Calculations on zirconium titanium nickel silicide (ZrTiNi₂Si₂) in R3m, No. 160 with r²SCAN yield a V/N of 15.2 Å³ per atom.
Calculations on C₃₈H₄₀Cl₆N₆O₂S₂ in P-1, No. 2 (P = 1 GPa) with r2SCAN+D3(BJ) yield a V/N of 9.9 Å³ per atom. As measured, C38H40Cl6N6O2S2 (P-1) at ambient pressure has a volume of 11.05 Å³/atom (173 K, diffraction).
Calculations on manganese hydride (MnH₂) in I4/mmm, No. 139 with rVV10 (remark: not the ground state) yield a V/N of 6.1 Å³ per atom.
Calculations on intermetallic Ru₃Pd₃Al₅Sn in Cmm2, No. 35 with GGA-PBEsol yield a V/N of 14.1 Å³ per atom.
Calculations on PbGe₂Si₅ in Pmm2, No. 25 (uniaxially strained by +2.4% along [001]) with PET-OMAD-S (machine-learned potential) yield a V/N of 22.9 Å³ per atom.
With MACE-MPA-0 (machine-learned potential), we obtain for intermetallic RhIn₂ in I4/mcm, No. 140 a V/N of 20.7 Å³ per atom.
Calculations on La2BiTe in Cmme (-0.75% biaxial strain in the (001) plane) with r²SCAN yield a V/N of 35.3 Å³ per atom.
With MEAM (force field), we obtain for aluminum nitride (AlN) in Fm-3m, No. 225 (uniaxially strained by -1.5% along [001]) a V/N of 8.5 Å³ per atom. Experiment gives unstrained AlN (P63mc) a volume of 10.43 Å³/atom (diffraction).
Calculations on Cr₂GaC MAX phase (uniaxially strained by +1% along [0001]) with TM yield a V/N of 10.8 Å³ per atom.
Calculations on CdZn₅SSe₅ in P3m1, No. 156 (uniaxially strained by -0.8% along [11-20]) with HSE yield a V/N of 23.4 Å³ per atom.
With EAM (force field), we obtain for Fe5Co4Pt in P4/mmm (remark: doubtful: it relaxed to a cell whose proportions differ from the given one's by over 8%) a V/N of 11.5 Å³ per atom.
With r²SCAN, we obtain for intermetallic CaCu₄In₂Sn in R-3m, No. 166 a V/N of 19.5 Å³ per atom.
Calculations on intermetallic Ti₄MoCo in Cmmm, No. 65 with HISS+SOC yield a V/N of 15.0 Å³ per atom.
Calculations on intermetallic TaW₇ in C2/m, No. 12 (uniaxially strained by -0.8% along [100]) with SevenNet-0 (machine-learned potential) yield a V/N of 16.4 Å³ per atom.
With MACE-MPA-0+D3(BJ) (machine-learned potential), we obtain for tin tungsten molybdenum sulfide (Sn₂WMoS₈) in P3m1, No. 156 (uniaxially strained by -1.5% along [1-100]) a V/N of 19.2 Å³ per atom.
Calculations on Cs3TlF6 in I4/mmm with LDA yield a V/N of 22.0 Å³ per atom. Experimentally, it has a volume of 22.22 Å³/atom (diffraction).
Calculations on Kr in P6₃/mmc, No. 194 (P = 0.5 GPa) with PET-MAD-S 1.6+D3(BJ) (machine-learned potential) yield a V/N of 40.7 Å³ per atom.
Calculations on barium strontium iron oxide (Ba₂SrFeO₆) in I4/m, No. 87 with GGA-PBEsol yield a V/N of 14.6 Å³ per atom.
With rev-vdW-DF2, we obtain for LuCl3 in P63/m a V/N of 23.4 Å³ per atom.
With rev-vdW-DF2, we obtain for montroydite (HgO) (uniaxially strained by -0.8% along [010]) a V/N of 16.6 Å³ per atom. When unstrained HgO (Pnma) is measured, the volume is 16.07 Å³/atom (diffraction).
Calculations on intermetallic Hf₄ZrRh in P4/mmm, No. 123 (uniaxially strained by -1% along [001]) with r²SCAN yield a V/N of 20.6 Å³ per atom.
Calculations on intermetallic NdNi₄Sn₂ in I4/mcm, No. 140 with GGA-PBE yield a V/N of 16.8 Å³ per atom.
With r²SCAN, we obtain for intermetallic MoFeIr₂ in P4/mmm, No. 123 (uniaxially strained by +2.4% along [001]) a V/N of 13.6 Å³ per atom.
With HSE06+D3(BJ), we obtain for C₄H₄N₈O₂ in P2₁/c, No. 14 (P = 1.5 GPa) a V/N of 9.4 Å³ per atom. In experiments on C4H4N8O2 (P21/c) at ambient pressure, the volume is 10.03 Å³/atom (153 K, diffraction).